formula; symmetry; system; method; remark; B_0 [GPa]; experiment
B2 AuZn; Pm-3m, no. 221; -; RPBE; -; 102; bulk modulus = 131.5 GPa (single crystal, from measured elastic constants)
Nb3 O8 V1; Cmmm, no. 65; -; SevenNet-0 (machine-learned potential); not the ground state; 185; -
C2 Si1 W1; P-4m2, no. 115; -; DFT-PBEsol; -; 223; -
hexagonal Na3Sb; P63/mmc; -; DFT-r2SCAN; -; 21; -
zinc oxide (ZnO); R-3m, no. 166; on the lattice of NiO; SevenNet-l3i5 (machine-learned potential); -; 242; unstrained ZnO (zincite, P63mc): bulk modulus = 143.5 GPa (single crystal, 298 K, adiabatic)
Ge3 N8 Sn3; Imm2, no. 44; -; DFT-PBEsol; -; 196; -
PbSi7C8; P3m1; -; PET-OMat-S (machine-learned potential); -; 182; -
Bi2 Ca1 Mg2; P-3m1, no. 164; -; PET-OMat-S (machine-learned potential); -; 35; bulk modulus = 36 GPa (resonant ultrasound spectroscopy)
O8 Si1 Sn2 Ti1; Cmm2, no. 35; -; MACE-MPA-0 (machine-learned potential); -; 200; -
SrNb3O6; R3m; -; MACE-MPA-0 (machine-learned potential); -; 146; -
Al4P3As; P-4m2; -; GFN1-xTB (tight binding); -; 70; -
KCuF2; P4/mmm; -; optB88-vdW; -; 53; -
Al4 N1 P3; R3m, no. 160; on the lattice of Ga4NP3; PET-MAD-S 1.6 (machine-learned potential); -; 95; -
Mo1 S4 Sn1; P-6m2, no. 187; -; vdW-DF-C09; doubtful: the cell is unstable against strain in DFT; 56; -
Ag2 Ga1 Lu1 O4; C2/m, no. 12; -; SevenNet-0 (machine-learned potential); -; 122; -
hcp iridium; P6_3/mmc, no. 194; -; GFN1-xTB (tight binding); -; 211; Ir (fcc, Fm-3m): bulk modulus = 355 GPa
moissanite-6H (silicon carbide); -; started as P63mc; PBE+D3; -; 219; bulk modulus = 218.4 GPa (6H, pressure derivative fixed at 4.19, XRD)
CoPt3Ni2Cu6; Pmm2; -; PET-OMat-S (machine-learned potential); -; 173; -
Au1 Na3 O1; Pm-3m, no. 221; -; DFT-PBE; -; 31; -
Hf3 N5 V2; Immm, no. 71; -; PET-OMat-S (machine-learned potential); -; 239; -
aleksite (PbBi2S2Te2); -; -; rVV10; -; 38; -
Ge2 Si1; P3m1, no. 156; -; DFT-PBEsol; -; 78; -
Ge1 Pb1 Sn2; Pmm2, no. 25; -; PET-MAD-S 1.6 (machine-learned potential); -; 42; -
Y2InN3; P-3m1; -; DFT-PBEsol; -; 172; -
Ca1 O4 Sr1 V1; I4mm, no. 107; -; CHGNet 0.3.0 (machine-learned potential); -; 107; -
palladium (Pd); -; -; DFT-PBE; -; 169; bulk modulus = 180.8 GPa (fcc)
Ge1 Pt1 Ru3 Si3; Pm, no. 6; -; MACE-MPA-0 (machine-learned potential); -; 192; -
bcc iron; Im-3m, no. 229; -; DFT-PBEsol; -; 224; bulk modulus = 169.8 GPa (293 K, soft iron)
Sb2 Sc2 Se1 Te5; Cm, no. 8; -; PET-OMAD-S (machine-learned potential); -; 24; -
Fe7Ni; Cmmm; -; MACE-MPA-0 (machine-learned potential); -; 187; -
Cr1 Li12 Mo1 N8; P-4m2, no. 115; -; PET-OMat-S (machine-learned potential); -; 83; -
La1 Mn1 Zn2; P4/mmm, no. 123; -; PET-OMat-S (machine-learned potential); -; 56; -